## Ag2CuSn (space group P3m1, No. 156), under 2.5 GPa
DFT-r2SCAN results
lattice constant a: 3.041 Å
c-axis length: 8.794 Å
density ρ: 9.384 g/cm^3
average nearest-neighbour interatomic distance: 2.722 Å

## FeCo2NiSi8 (space group P4/mmm, No. 123), under 4 GPa
DFT (LDA) results
average volume per atom: 12.2 Å^3/atom

## FeBrCl, 2D sheet
DFT-PBEsol results
D(E) averaged from about 0.2 eV below to about 0.2 eV above E_F: 0.772 states/eV per atom
degree of spin polarisation around E_F: -100 %
highest spin magnetic moment among all atomic sites: 3.425 μB

## Pb6C5Ge (space group P3m1)
SevenNet-0 (machine-learned potential) results
remark: doubtful: it includes the strain energy of another functional's geometry
ΔH_f: 1.39 eV atom⁻¹

## Pb6SSe2Te3 (space group C2, No. 5)
GLLB-SC results
remark: doubtful
directionally averaged hole effective mass (harmonic mean): 0.172 m_e

## PtNiTe2 (space group R3m), -1.6% biaxial strain in the (0001) plane
PET-OMAD-S (machine-learned potential) results
strain-induced change in total energy: 4.519 meV per atom
average in-plane normal stress (+ tensile, − compressive): -2.088 GPa

## Ta3Nb4N7 (space group C2/m, No. 12)
DFT-PBE results
D(E) averaged from about 0.4 eV below to about 0.4 eV above E_F: 0.408 states/eV per atom

## SnZnO2 (space group P4mm, No. 99)
mBJ results
electron effective mass: 0.58 m_e

## CaH4ZnO4, 2D sheet, biaxially strained in plane by -0.5%
DFT-PBE results
electron affinity (EA): 1.51 eV

## Mn3RhN (space group Pm-3m, No. 221), under 6 GPa
DFT (LDA) results
average volume per atom: 9.8 Å^3/atom

## PZT 50/50 (space group Pmm2, No. 25)
DFT-PBE results
calculated minimum direct band gap: 2.348 eV

## 3R-copper aluminum oxide
revPBE results
electron effective mass: 0.69 m_e

## LiAlBr4 (space group Cmmm)
PBE+D3(BJ) results
directionally averaged hole effective mass (harmonic mean): 1.090 m_e

## ZrOSe (space group F-43m, No. 216)
MACE-MPA-0 (machine-learned potential) results
remark: without LO-TO splitting
highest optical phonon frequency at Γ: 255 cm-1

## WTa (space group Cmmm, No. 65)
DFT (LDA) results
calculated energy gap: 0.00 eV

## TlGaSSe (space group P3m1, No. 156), (0001) biaxial strain, ε = +0.75%
PBE+D3(BJ) results
strain-induced change in total energy: 0.673 meV per atom
average in-plane normal stress (+ tensile, − compressive): 0.605 GPa

## BaTiO3 (space group Amm2), +1.5% uniaxial strain along [100]
MACE-MPA-0 (machine-learned potential) results
average volume per atom: 13.5 Å^3/atom
lab value: unstrained BaTiO3 (Amm2): volume 12.87 Å³/atom (diffraction)

## TiCoNi2Si8 (space group Cmmm, No. 65)
DFT-PBEsol results
lattice constant a: 7.214 Å
lattice parameter b: 12.39 Å
c-axis length: 3.696 Å
density ρ: 4.514 g/cm^3
average nearest-neighbour interatomic distance: 2.339 Å

## ordered Mg0.75Zn0.25O (space group Cmmm, No. 65)
DFT (LDA) results
calculated energy gap: 3.24 eV

## rhombohedral indium oxide
DFT-HSE06 results
calculated minimum direct band gap: 2.473 eV
lab value: In2O3 (Ia-3): band gap 2.6 eV

## TiSi2GeO8 (space group P-1, No. 2), under 8 GPa
DFT-r2SCAN results
calculated minimum direct band gap: 2.236 eV

## ordered Sn0.25Ge0.75Te (space group Pm, No. 6)
DFT (LDA) results
remark: doubtful: it includes the strain energy of another functional's geometry
ΔH_f: -0.06 eV atom⁻¹

## BiSbSTe2, sheet, +1.5% biaxial strain in its plane
DFT-PBEsol results
remark: doubtful
valence band maximum below the vacuum level: 5.30 eV

## WTiP2Cl2 (space group P-6m2, No. 187)
DFT-PBEsol results
remark: doubtful: it includes the strain energy of another functional's geometry
ΔH_f: -0.14 eV atom⁻¹

## La438 (space group I4/mmm, No. 139), (100) biaxial strain, ε = +2%
DFT-PBE results
remark: doubtful
D(E) averaged from about 0.4 eV below to about 0.4 eV above E_F: 0.244 states/eV per atom
degree of spin polarisation around E_F: -37.70 %
highest spin magnetic moment among all atomic sites: 0.635 μB

## SiC (space group Cm)
DFT-PBEsol results
lattice constant a: 10.83 Å
lattice parameter b: 2.903 Å
c-axis length: 5.605 Å
density ρ: 3.078 g/cm^3
average nearest-neighbour interatomic distance: 1.722 Å
conventional-cell β: 100.8 degrees
lab value: SiC (6H, P63mc): density 3210 kg/m³ (300 K)

## BaPtIn (space group P-6m2)
DFT-PBEsol results
ΔH_f: -0.58 eV atom⁻¹

## rhombohedral Sb (space group R-3m), +1% biaxial strain in the (0001) plane
DFT-PBEsol results
lowest ω_opt(Γ) (< 0 if imaginary): 81.74 cm-1

## boron nitride, 2D sheet, biaxially strained in plane by +2%
rev-vdW-DF2 results
electron affinity (EA): 1.72 eV

## Ti3SiO8 (space group C2/m, No. 12), (001) biaxial strain, ε = -1%
DFT-PBEsol results
maximum first-shell bond length around oxygen: 1.979 Å
strain component in the direction normal to (001): 1.151 %

## NaLiFe2F6 (space group Amm2, No. 38), [001] axis strained by +2%, remaining dimensions unchanged
PET-OMat-S (machine-learned potential) results
remark: doubtful: it relaxed to a cell whose proportions differ from the given one's by over 8%
strain-induced change in total energy: 1.147 meV per atom
σ_uniaxial (tensile > 0): 1.532 GPa

## SiGe2N4 (space group P21/m, No. 11), under 4 GPa
DFT-PBEsol results
maximum first-shell bond length around nitrogen: 1.845 Å
relative volume change: -1.859 %